1. TaS2 (tantalum sulfide) [R-3m, No. 166], 2D sheet, 1 layer: PBE+D3(BJ) average distance from each atom to its closest neighbor 2.471 angstrom, distance between the outermost atomic planes 3.086 angstrom, unit-cell parameter a 3.342 angstrom
2. intermetallic TiNb3Ru6Al2 [P-3m1, No. 164]: PBEsol formation energy -0.59 eV/atom
3. In2Ga2AlAs5 (indium gallium aluminum arsenide) [R3m, No. 160]: LDA (remark: doubtful: it includes the strain energy of another functional's geometry) formation energy -0.28 eV/atom
4. BiSbTe3 [R3m], sheet, 3 layers: PET-OMAD-S+D3(BJ) (machine-learned potential) cleaving energy 0.77 J m-2
5. NbS2 (niobium sulfide) [P63/mmc, No. 194], 2D sheet, 1 layer: PBE+D3(BJ) cleaving energy 0.59 J m-2
6. Ti3W2Si3 (titanium tungsten silicide) [P63/mcm, No. 193]: r2SCAN calculated Eg 0.00 eV
7. Cs2O (cesium oxide) [R-3m, No. 166], (11-20) surface, 10.7 Å film: r2SCAN calculated smallest valence-to-conduction band gap at the same k-point 0.828 eV; vs observed: bulk Cs2O (R-3m): smallest direct gap = 2.2 eV (powder, 4.2 K, optical absorption)
8. BN [P-6m2, No. 187], 2D sheet, 2 layers: r2SCAN+rVV10 harmonic average of the effective mass of holes over crystal directions 1.466 m_e